Simulation summary

Crystal; Space group; Case; Theory; Remark; Result; measured
BaAg2SiS4; I222; -; SCAN; -; calculated direct gap Eg,dir 1.639 eV; BaAg2SiS4 (I-42m): smallest direct gap = 2.7 eV (powder, diffuse reflectance)
Sn2AsTe; R-3m; -; SevenNet-0 (machine-learned potential); -; enthalpy of formation -0.19 eV per atom; -
Sn2PtSSe5; P3m1; external pressure of 4 GPa; r²SCAN+rVV10; doubtful: the gap is so narrow that the bands may be crossed or inverted; calculated electronic band gap 0.03 eV; -
zirconium nickel silicide ZrNi2Si2; I4/mmm; -0.75% axial strain in the [001] direction; DFT (r2SCAN); -; "a 3.761 angstrom; c 9.569 angstrom; volumetric mass density 6.496 g/cm^3; mean distance to the closest neighbouring atom 2.379 angstrom; shortest Zr–X distance (X in the first shell) 2.901 angstrom; first-shell Zr bond distance (max.) 3.043 angstrom"; unstrained ZrNi2Si2 (I4/mmm): a = 3.75, c = 9.68 Å (diffraction)
BaAg2InSn; Imm2; -; HSEsol; -; calculated electronic band gap 0.00 eV; -
lead cadmium sulfide PbCd3S4; Cm; +3% biaxial (100) strain at constant perpendicular cell length; DFT (r2SCAN); without LO-TO splitting; highest phonon wavenumber at q = 0 (without LO–TO splitting) 289 cm-1; -
CsTl2TaO4; Cm; -; TPSSh; -; calculated electronic band gap 4.01 eV; -
Li3AgCl4; R3m; -1% biaxial strain in the (0001) plane; LAK; -; calculated electronic band gap 3.29 eV; -
hafnium tin sulfide Hf2Sn3S10; P-3m1; shear strain of +5.4% between the [11-20] and [0001] directions; DFT (LDA); -; calculated direct gap Eg,dir 1.508 eV; -
bismuth niobium oxide BiNbO4; Cmc2_1; +1.5% axial strain in the [010] direction; DFT (r2SCAN); -; calculated direct gap Eg,dir 3.148 eV; BiNbO4 (P-1): optical gap = 3.36 eV (at an unstated temperature, by diffuse reflectance, on a polycrystal)
scandium indium tungsten oxide ScInW2O8; P-3m1; external pressure of 6 GPa; CAM-B3LYP; -; calculated direct gap Eg,dir 6.500 eV; -
PdCd intermetallic; Pnma; -; hybrid DFT (HSE06); -; minimum optical phonon frequency ω_min at the Γ point (imaginary modes negative) 61.47 cm-1; -
B3 BeTe; -; -; PET-OMAD-S (machine-learned potential); -; "polycrystalline P-wave velocity 4.624 km/s; speed of sound (shear waves, polycrystal) 2.740 km/s; elastic Debye temperature θD 321.9 K"; -
ordered InAs0.4Sb0.6; R3m; +1.5% biaxial (11-20) strain at constant perpendicular cell length; DFT (r2SCAN); without LO-TO splitting; highest phonon wavenumber at q = 0 (without LO–TO splitting) 201 cm-1; -
body-centered cubic Li; -; +2.4% axial strain in the [001] direction; hybrid DFT (HSE06); -; "density of states within about 0.2 eV of the Fermi energy 0.401 states/eV per atom; Fermi-surface average of vF 10.12 10⁵ m/s; elastic strain energy -0.224 meV atom⁻¹; uniaxial tensile stress (negative in compression) 0.043 GPa"; -
Sn2Au4SbBi; I4/mmm; -; rMS-RPBEl; doubtful: it includes the strain energy of another functional's geometry; enthalpy of formation -0.11 eV per atom; -